DFT results

Cd3STe2 [P-3m1] / DFT (PBE) / cell volume per atom 26 A^3/atom
ZnSnO2 [P4mm] / rev-vdW-DF2 / cell volume per atom 17 A^3/atom
FeReS4 [P2/m] / DFT (PBE) / cell volume per atom 15 A^3/atom
Mo2SSe3 [P3m1] / PET-OMAD-S+D3(BJ) (machine-learned potential) / cell volume per atom 18 A^3/atom
D023 zirconium trialuminide [I4/mmm] / EAM (force field) / cell volume per atom 18 A^3/atom; vs experiment: volume = 17.26 Å³/atom (diffraction)
NaLaHf2Te6 [Amm2] / MACE-MPA-0 (machine-learned potential) / cell volume per atom 36 A^3/atom
double perovskite cesium sodium lanthanum chloride / CHGNet 0.3.0+D3(BJ) (machine-learned potential) / cell volume per atom 33 A^3/atom
B3PSb2 [I-4m2] / PET-MAD-S 1.6 (machine-learned potential) / cell volume per atom 16 A^3/atom